{"compound": "barium ferromolybdate", "space_group": "Cmcm", "method": "DFT (r2SCAN)", "V/N [Å3/atom]": 13.2, "expt.": "Ba2FeMoO6 (Fm-3m): volume = 13.13 Å³/atom (diffraction)"}
{"compound": "KNiFeF6", "space_group": "F-43m", "method": "r2SCAN+U", "net magnetization [μ_B/atom]": 0.33}
{"compound": "Bi2SeS2", "space_group": "P-3m1", "method": "DFT (r2SCAN)", "net magnetization [μ_B/atom]": 0.00}
{"compound": "Os2ThB3", "space_group": "Cmmm", "method": "DFT (r2SCAN)", "net magnetization [μ_B/atom]": 0.00}
{"compound": "MnCoZn2O4", "space_group": "Pm", "method": "r2SCAN+U+rVV10", "V/N [Å3/atom]": 12.1}
{"compound": "HgLi4S3", "space_group": "P4/mmm", "method": "hybrid DFT (HSE06)", "calculated band gap [eV]": 3.29}
{"compound": "BaPb2PF11", "space_group": "Cmmm", "method": "r2SCAN+rVV10", "V/N [Å3/atom]": 14.2}
{"compound": "Ru2Cr2C", "space_group": "P63/mmc", "method": "DFT (r2SCAN)", "calculated band gap [eV]": 0.00}
{"compound": "sodium monophosphide", "space_group": "P21/c", "method": "hybrid DFT (HSE06)", "calculated minimum direct band gap [eV]": 1.57}
{"compound": "K2HfI6", "space_group": "I4/m", "method": "hybrid DFT (HSE06)", "calculated band gap [eV]": 3.05}
{"compound": "rocksalt barium selenide", "method": "diffusion Monte Carlo on cohesion (with LDA's fixed nodes, against r2SCAN+rVV10)", "cohesive energy correction ΔE_coh from diffusion quantum Monte Carlo [eV per atom]": -0.18}
{"compound": "FeScB2O6", "space_group": "R-3", "method": "DFT-PBE", "max. atomic moment [μ_B]": 3.86, "μ_0M [T]": 0.00, "energy gain of the FM state over the most stable alternative spin configuration [meV per magnetic atom]": -17}